First-principles data

Within EAM (force field), B2 NiAl (Pm-3m) (+1% uniaxial strain along [111]) (remark: without LO-TO splitting) is found to have a highest phonon wavenumber at q = 0 (without LO–TO splitting) of 275 cm-1.
Within PBE, trigonal AlGaNP (P3m1) (remark: without LO-TO splitting) is found to have a highest phonon wavenumber at q = 0 (without LO–TO splitting) of 546 cm-1.
tetragonal AlLaSi (I41md) was studied in optB88-vdW (remark: doubtful: it includes the strain energy of another functional's geometry), where its formation energy per atom equals -0.7 eV per atom.
Within PBE, Li3N (P6/mmm) (-1% biaxial strain in the (0001) plane) (remark: doubtful) is found to have a static dielectric constant κ of 11. Experimentally, unstrained Li3N (P6/mmm) has a static permittivity of 6 (along c, infrared reflectivity).
GaAl5Sb6 (P3m1) was studied in r²SCAN, where its calculated smallest valence-to-conduction band gap at the same k-point equals 1.003 eV.
Within PET-MAD-S 1.6 (machine-learned potential), monoclinic SnSi5 (C2/m) (+3% (100) biaxial strain, out-of-plane dimension fixed) is found to have a strain-induced change in total energy of 21.79 meV per atom and a mean in-plane stress σ∥ (positive = tensile) of 4.930 GPa.
ferric phosphate-II (AFM, alternating (001) planes) was studied in LDA+U, where its highest spin moment of any atom equals 4.201 Bohr magnetons. Experiment gives FePO4 (Pnma) an ordered moment of 4.15 μB (for Fe, at 2 K, by neutron diffraction, on a powder).
cubic MoK3Br6 (Fm-3m) was studied in MACE-MPA-0 (machine-learned potential), where its atomic volume equals 37 Å³/atom.
Within PBE+D3(BJ), Bi4S3Te3 (R3m) (+0.5% biaxial strain in the (0001) plane) is found to have an a of 4.207 Å, a lattice parameter c of 57.35 Å, a crystal density of 7.448 g cm⁻³, an average nearest-neighbor distance ⟨dNN⟩ of 2.957 Å, a minimum first-shell coordination distance d_min of S of 2.779 Å and a distance from S to its farthest first-shell neighbor of 3.009 Å.
orthorhombic ordered Hf0.25Zr0.75O2 (Pmm2) was studied in HSE06@PBE, where its calculated VBM–CBM gap equals 6.2 eV.
Within GW (G₀W₀@PBE), rock-salt silver iodide is found to have a calculated smallest valence-to-conduction band gap at the same k-point of 3.265 eV. Experiment gives AgI (P63mc) a band gap of 2.8 eV.
Within mBJ, rhombohedral H2TiTeO6 (R-3) (remark: doubtful) is found to have a mh* (harmonic average over directions) of 1.274 m_e.
Within PBE, SrCaMoWO8 (I-4) (+1% biaxial strain in the (001) plane) is found to have an atomic volume of 15 Å³/atom.
Within LDA, a 2D form of ordered MoSe0.5S1.5 (-0.8% in-plane biaxial strain) is found to have a lowest q = 0 optical phonon frequency ν_opt (minus sign if imaginary) of 143.1 cm-1.
monoclinic ordered Sn0.75Ge0.25O2 (C2/m) (+3% (001) biaxial strain, out-of-plane dimension fixed) was studied in PBEsol, where its average nearest-neighbor distance ⟨dNN⟩ equals 2.010 Å, its minimum first-shell coordination distance d_min of Ge equals 1.964 Å and its distance from Ge to its farthest first-shell neighbor equals 1.983 Å.
rhombohedral Al2Ga2BP5 (R3m) ([11-20] axis strained by -4.5%, remaining dimensions unchanged) was studied in PBE, where its average nearest-neighbor distance ⟨dNN⟩ equals 2.219 Å, its minimum first-shell coordination distance d_min of P equals 1.967 Å and its distance from P to its farthest first-shell neighbor equals 2.354 Å.
Within PBE, orthorhombic Ru3NbO8 (Cmmm) (+1% biaxial strain parallel to (100)) is found to have an atomic volume of 11 Å³/atom.
Within r²SCAN, orthorhombic MnPbCl6 (Pmma) (using the PbTiCl6 cell parameters) is found to have a net magnetization of 0.5 μ_B/atom.
rhombohedral TaPb2LaO6 (R-3) (R-3 ordering, 64% unlike pairs) was studied in PBE, where its energy relative to the R-3 ordering with 73% unlike pairs equals 29.14 meV per atom.
Within PBE+D3(BJ), tetragonal PbSrF4 (P4/mmm) (remark: doubtful: it includes the strain energy of another functional's geometry) is found to have a formation energy per atom of -3.2 eV per atom.
tetragonal MnBaSb2 (I4/mmm) was studied in LDA, where its highest spin moment of any atom equals 3.815 Bohr magnetons. Experimentally, MnBaSb2 (I4/mmm) has an ordered moment of 3.95 μB (for Mn, at 4 K, by neutron diffraction, on a single crystal).
Within PBE, α-gallium phosphate (P3121) is found to have a lowest q = 0 optical phonon frequency ν_opt (minus sign if imaginary) of 52.80 cm-1, a relative permittivity εr (electronic contribution, averaged over directions) of 2.677, a static refractive index n(0) averaged over directions of 1.636 and a birefringence n∥ − n⊥ relative to the optic axis of 0.019. As measured, it has an electronic permittivity of 2.57 (optical) and a refractive index of 1.603 (quartz type, at 589 nm).
Within LAK, orthorhombic BiGaNi2 (Pmn21) (+1.5% strain applied along the [001] axis) is found to have a DOS within ~0.2 eV of EF of 0.584 states/eV per atom.
Within PBEsol, double perovskite BYNO (-2% biaxial strain parallel to (111)) is found to have an a of 8.349 Å, a crystal density of 6.312 g cm⁻³, an average nearest-neighbor distance ⟨dNN⟩ of 2.186 Å, a minimum first-shell coordination distance d_min of Ba of 2.914 Å, a distance from Ba to its farthest first-shell neighbor of 3.050 Å and an ε⊥ (normal to the (111) plane) of 1.907 %. In experiments on unstrained Ba2YNbO6 (Fm-3m), a = 8.432 Å (diffraction). In experiments on unstrained Ba2YNbO6 (Fm-3m), the density is 6.11 g/cm³.
tetragonal nickel (I4/mmm) was studied in PBEsol, where its DOS within ~0.2 eV of EF equals 1.392 states/eV per atom, its average electron speed at the Fermi level equals 3.231 10⁵ m/s, its spin polarization near the Fermi level equals -66.97 % and its highest spin moment of any atom equals 0.630 Bohr magnetons. Experiment gives Ni (Fm-3m) an ordered moment of 0.62 μB (for Ni, neutron scattering).
monoclinic Mo5WN6 (C2/m) was studied in LDA (remark: doubtful: it includes the strain energy of another functional's geometry), where its formation energy per atom equals -1.0 eV per atom.
hexagonal CoRh (P-6m2) was studied in SCAN, where its DOS within ~0.2 eV of EF equals 0.771 states/eV per atom, its average electron speed at the Fermi level equals 4.607 10⁵ m/s, its spin polarization near the Fermi level equals -47.57 % and its highest spin moment of any atom equals 2.113 Bohr magnetons.
A 2D form of ordered In0.75Ga0.25Se0.75S0.25 (-1.5% in-plane biaxial strain) was studied in LDA, where its EA equals 4.3 eV.
cubic Mn2MgSe4 (Fd-3m) (AFM, alternating (001) planes) was studied in LDA, where its DOS within ~0.4 eV of EF equals 0.760 states/eV per atom, its highest spin moment of any atom equals 2.598 Bohr magnetons and its total energy relative to the ferromagnetically initialized calculation equals -25.31 meV per Mn atom.
Within PBEsol, orthorhombic Zr2LaNaO6 (Imm2) (remark: doubtful: it includes the strain energy of another functional's geometry) is found to have a formation energy per atom of -3.3 eV per atom.
Within WC, tetragonal Sn2LaKO6 (P4/mmm) (at 7.5 GPa) is found to have an atomic volume of 13 Å³/atom.
trigonal Hg2Cd4SeS5 (P3m1) was studied in MACE-MPA-0+D3(BJ) (machine-learned potential), where its atomic volume equals 26 Å³/atom.